crystal & space group & experimental value & theory & remark & result \\
\hline
Ba3Cr2O8 & R-3m, #166 & - & r²SCAN0 & - & Cr spin moment 0.78 μ_B \\
ureyite (NaCrSi2O6) & - & ordered moment 2.3 μB (for Cr) & DFT-r2SCAN & - & Cr spin moment 2.40 μ_B \\
AlB2-type CrB2 & - & ordered moment 0.5 μB (for Cr, in a cycloidal order, by neutron scattering, on a very thin sample) & PBE0 & - & Cr spin moment 2.36 μ_B \\
YCrO4 & I41/amd & - & rev-vdW-DF2 & - & Cr spin moment 0.74 μ_B \\
zincochromite (ZnCr2O4) & - & - & LAK & - & Cr spin moment 2.45 μ_B \\
CrF3 & R-3c, #167 & ordered moment 3 μB (rhombohedral VF3 type, for Cr, neutron diffraction) & DFT-PBEsol & - & Cr spin moment 2.28 μ_B \\
spinel HgCr2Se4 & - & ordered moment 3 μB (for Cr, 2 K, saturation magnetization per Cr ion) & revPBE+D3 & D3 may have made this false & Cr spin moment 2.79 μ_B \\
Cr2N & P-31m, #162 & - & revPBE+D3 & - & Cr spin moment 0.71 μ_B \\
Cr2O3 & R-3c, #167 & ordered moment 2.8 μB (for Cr, 4.2 K) & B3LYP & - & Cr spin moment 2.42 μ_B \\
delafossite CuCrO2 & - & ordered moment 2.8 μB (for Cr, give or take 0.2, the largest moment of an elliptical helix, at 5 K, by neutron diffraction, on a single crystal) & PBE0 & - & Cr spin moment 2.46 μ_B \\
Cr5B3 & I4/mcm, #140 & - & DFT-PBEsol & - & Cr spin moment 0.00 μ_B \\
orthorhombic CrAs & - & ordered moment 1.7 μB (for Cr, by neutron diffraction) & r²SCAN+rVV10 & - & Cr spin moment 2.80 μ_B; As spin moment 0.00 μ_B \\